Calculated properties

| crystal | symmetry | case | functional | result | experiment |
|---|---|---|---|---|---|
| trigonal MgZn2As2 | P-3m1 | - | G0W0 with spin-orbit coupling | calculated Eg 0.79 eV | - |
| monoclinic HfTiSi4O12 | C2 | - | HSE06 hybrid DFT | calculated minimum direct energy gap 5.35 eV; calculated electronic band gap Eg with SOC included 5.31 eV; crystal density 4.00 g/cm³; energy relative to competing phases 46 meV per atom | - |
| Zr2Co2Ga | P4/mbm | - | r2SCAN meta-GGA | degree of current spin polarization (negative when minority-spin dominated) 0.00 %; ħω_p (minimum over directions) 2.42 eV; maximum directional plasma frequency ωp,max 3.37 eV; electron mean free path–resistivity product λρ_0 18.5 10⁻¹⁶ Ω m²; product of bulk resistivity and mean free path along the most favourable axis 14.5 10⁻¹⁶ Ω m²; resistivity scaling figure of merit ρ0 × λ (worst axis) 21.5 10⁻¹⁶ Ω m² | - |
| orthorhombic magnesium metastannate | Cmcm | - | r2SCAN meta-GGA | crystal density 5.88 g/cm³; energy relative to competing phases 158 meV per atom; atomisation energy per atom 4.84 eV/atom | - |
| pyrargyrite (silver thioantimonite) | - | - | r2SCAN meta-GGA | formation enthalpy -0.21 eV/atom | formation enthalpy = -141 kJ/mol (powder, 298 K, EMF with solid electrolyte) |
| rhombohedral GeAs2Se4 | R-3m | - | HSE06+D3 | calculated minimum direct energy gap 0.71 eV; calculated electronic band gap Eg with SOC included 0.65 eV; crystal density 5.93 g/cm³; energy relative to competing phases 56 meV per atom | - |
| Ag2MgGeTe4 | I-4 | neutral Ag vacancy, Ag-rich | r2SCAN+rVV10 | ΔEf 0.44 eV | - |
| rhombohedral Ti2Cr2C3 | R-3m | rich: C | r2SCAN meta-GGA | γ (most stable face and termination, C-rich limit) 1.64 J/m²; work function Φ for the most stable facet and termination at the C-rich limit 3.97 eV | - |
| Ba3ZnO4 | Pnma | - | r2SCAN+rVV10 | G-modulus 21 GPa; Young's modulus (Y) 57 GPa | - |
| monoclinic Na2ZrS3 | C2/m | - | r2SCAN+rVV10 | formation enthalpy -1.72 eV/atom | - |
| Bi3InTe6 | R3m | - | HSE06 hybrid DFT | calculated minimum direct energy gap 0.95 eV | - |
| hexagonal HfTi2(11-21) slab | P6/mmm | - | r2SCAN meta-GGA | vacuum work function 3.45 eV | - |